Calculated properties

TiV2O4 (11-2) surface (space group #2), on: anion | r2SCAN+U | H adsorption energy at an anion site 0.45 eV
brannerite-type thorium titanate | r²SCAN | self-trapped electron level depth 1.06 eV | electron self-trapping energy 0.36 eV | EST (electron localised on a metal or metalloid) 0.36 eV
CaB2N2H10 (calcium amidoborane) (space group #5) | r2SCAN+rVV10 | theoretical smallest direct bandgap minus fundamental bandgap of an isolated layer 0.56 eV | monolayer ionization potential 5.54 eV | vacuum level difference across the freestanding monolayer 0.00 eV | theoretical band gap shift of the free-standing single layer relative to the bulk 0.30 eV | net sheet magnetisation of a free-standing layer 0 μB per nm²
BaMg9Ag2 (space group #141) | r²SCAN | theoretical density 3.30 g/cm^3 | signed distance to the hull of all other phases (positive above) -15 meV atom⁻¹ | cohesive energy (E_coh) 2.07 eV per atom | density of states at the Fermi level 0.48 per eV per atom
Mo2Fe3Si (0001) surface (space group #194), slab: large | learned potential, on a structure that it relaxed and DFT didn't | MLIP adsorption energy of O (MLIP-relaxed structure, no DFT relaxation) -1.023 eV
hexagonal close-packed lutecium, compare: elements | DFT-LDA | V_LDA 25.98 Å^3/atom | E_f (LDA) 0.000 eV per atom | largest atomic magnetic moment in the local density approximation 0.00 Bohr magnetons [experiment: volume = 29.50 Å³/atom (diffraction)]
moganite-type aluminium orthophosphate, hydrogen at an interstitial site (H_{i}) | the study of a defect (r2SCAN, against HSE06's band edges) | defect formation energy E_f (EF at midgap, most favorable chemical potentials) 1.82 eV
HgSn3SbP (10-2) surface (space group #11) | r2SCAN+rVV10 | work function Φ 4.34 eV